| Compound | Symmetry | System | Method | Remark | Result | measured |
|---|---|---|---|---|---|---|
| WMoN2 | P63/mmc | O substituting for N, 1 in 16 | DFT (PBEsol) | - | unit-cell edge length a 2.839 Å; lattice parameter c 11.40 Å; mean distance between the dopant and its 6 nearest neighbours 2.228 Å; change in average atomic volume 0.425 % | - |
| hexagonal MgB<sub>2</sub> | - | Al-for-B substitution, sublattice concentration 1/16 | DFT-LDA | - | average DOS within approximately ±0.4 eV of the Fermi level 0.232 states/eV per atom | - |
| zirconium oxide ZrO<sub>2</sub> | Pbcn | neutral Zr self-interstitial, cell size N<sub>atoms</sub> = 24 | DFT-LDA | - | theoretical largest energy gap near the Fermi level 2.826 eV; theoretical E<sub>LUMO</sub> − E<sub>HOMO</sub> 0.000 eV | undoped ZrO2 (P21/c): band gap = 5.5 eV |
| Ge4 S1 Se1 Te2 | Pm | - | rVV10 | doubtful: the cell and its end members may not have kept one structure | ΔE<sub>mix</sub> vs. Pm Ge<sub>4</sub>SSe<sub>3</sub> and Pm Ge<sub>4</sub>STe<sub>3</sub> 26.93 meV per atom | - |
| titanium niobium molybdenum nitride Ti<sub>2</sub>NbMoN<sub>4</sub> | P3m1 | - | DFT (PBEsol) | doubtful | average DOS within approximately ±0.4 eV of the Fermi level 0.489 states/eV per atom | - |
| lithium tantalum niobium oxide Li<sub>2</sub>TaNbO<sub>6</sub> | Amm2 | - | DFT (PBEsol) | - | reciprocal of the direction-averaged inverse hole effective mass 3.106 mₑ | - |
| calcium lanthanum silicide Ca<sub>3</sub>LaSi<sub>8</sub> | P-4m2 | - | DFT (PBE) | - | unit-cell edge length a 4.348 Å; lattice parameter c 13.45 Å | - |
| WSeTe | P-6m2 | neutral W vacancy (next to 6 Te), 24-atom cell, from the pure elements | PBE+D3(BJ) | - | formation energy 2.43 eV | - |
| Pb2ZrTiO6 | P4mm | N substituting for O (next to 1 Ti), 8.33% N | r2SCAN meta-GGA | - | cell spin magnetic moment 1 Bohr magnetons; maximum local spin moment 0.517 Bohr magnetons | - |
| NaCu3TiSe4 | P-43m | Cd substituting for Na, 1 in 4 | DFT (PBE) | - | substitution energy E<sub>sub</sub> 2.29 eV | - |
| TiSe | P63/mmc | - | DFT (PBE) | - | average DOS within approximately ±0.2 eV of the Fermi level 0.579 states/eV per atom; average Fermi velocity 2.681 10⁵ m/s | - |
| Al3 As5 Ga3 Sb1 | P3m1 | - | PBEsol0 | - | theoretical largest energy gap near the Fermi level 1.109 eV; theoretical E<sub>LUMO</sub> − E<sub>HOMO</sub> 1.109 eV | - |